{"formula": "monoclinic AuKCl4", "sg": "P21/c", "xc": "DFT (r2SCAN)", "formation energy [eV/atom]": -1.11, "experiment": "formation enthalpy = -1.052 eV/atom (isoperibol solution calorimetry)"}
{"formula": "rhombohedral Be2Hg3S5", "sg": "R3m", "xc": "DFT (PBEsol)", "formation energy [eV/atom]": -0.40}
{"formula": "orthorhombic GeSb2S2Te2", "sg": "Pmm2", "xc": "PET-OMat-S (machine-learned potential)", "formation energy [eV/atom]": -0.06}
{"formula": "tetragonal In2SiO", "sg": "I-42d", "xc": "BEEF-vdW", "formation energy [eV/atom]": -0.38}